GFN1-xTB (tight binding) predicts that SnSi6C3 (Cm, monoclinic) has a calculated E_gap of 0.00 eV.
HSEsol gives Zn6Se5Te (R3, rhombohedral) a calculated E_gap of 2.35 eV.
DFT (PBEsol) predicts that a sheet of AlOCl has a calculated E_gap of 5.92 eV.
DFT (PBE) predicts that Pb4As (I4/mmm) (+4.5% shear strain between [100] and [001]) has a calculated E_gap of 0.00 eV.
DFT (PBEsol) gives Co2PBi (P-6m2, hexagonal) (on the lattice of Co2PSb) a calculated E_gap of 0.00 eV.
HSE06 hybrid DFT gives InGa2P2As (P3m1) (at 2 GPa) a calculated E_gap of 1.22 eV.
r2SCAN+rVV10 predicts that WMo3O8 (P-6m2) (+2% uniaxial strain along [1-100]) has a calculated E_gap of 0.46 eV.
PBE+D3 gives Ga2SeS (P6_3mc, hexagonal) (+2% uniaxial strain along [1-100]) a calculated E_gap of 0.83 eV.
HSE06@PBE gives Zn2SSe (P-4m2, tetragonal) a calculated E_gap of 2.68 eV.
DFT (PBEsol) gives TiNbC2 (P4/mmm, tetragonal) (+3% biaxial strain in the (001) plane) a calculated E_gap of 0.00 eV.
GW (G₀W₀@PBE) gives Cs3Bi (Fm-3m, cubic) a calculated E_gap of 1.05 eV. Measurements on it find a band gap of 0.55 eV (β).
HSE06@PBE predicts that HfZrF8 (C222, orthorhombic) has a calculated E_gap of 8.46 eV.
DFT (PBE) gives PbFCl-type LaOCl (+1.5% biaxial strain in the (001) plane) a calculated E_gap of 4.17 eV.
r2SCAN meta-GGA predicts that V5Mn5Si6 (P31m) (remark: not the ground state; doubtful) has a calculated E_gap of 0.00 eV.
DFT (PBEsol) predicts that α-WSi2 (-2.25% uniaxial strain along [100]) has a calculated E_gap of 0.00 eV. Experimentally, WSi2 (hexagonal, P6222) has a band gap of 0.4 eV (film, resistivity vs temperature).
PBE0 gives W2SeTe3 (P3m1, trigonal) (+2.4% uniaxial strain along [11-20], other dimensions held) a calculated E_gap of 1.72 eV.
r2SCAN0 gives CuPt-ordered Ga2PAs a calculated E_gap of 2.79 eV. In the lab, GaP0.5As0.5 (alloy, F-43m) shows a band gap of 2.05 eV.
GW (G₀W₀@PBE) predicts that Al2AsSb (Pmn2_1, orthorhombic) has a calculated E_gap of 1.31 eV.
HSEsol predicts that WMo3Se2Te6 (P3m1, trigonal) has a calculated E_gap of 1.03 eV.
optB86b-vdW gives VNi2Si (Fm-3m, cubic) a calculated E_gap of 0.00 eV.
GFN1-xTB (tight binding) predicts that WSSe (P-6m2, hexagonal) has a calculated E_gap of 1.26 eV. As measured, WSSe (P3m1) has an optical gap of 1.89 eV (film, 1 layer, 4 K, reflectance contrast and photoluminescence).
DFT-LDA gives PdNi (R-3m, rhombohedral) (on the lattice of CoNi) a calculated E_gap of 0.00 eV.
DFT-LDA predicts that Ga3PSb2 (C2221) has a calculated E_gap of 0.49 eV.
DFT (PBEsol) gives Ba6SiN2Te (P-6m2, hexagonal) a calculated E_gap of 0.17 eV.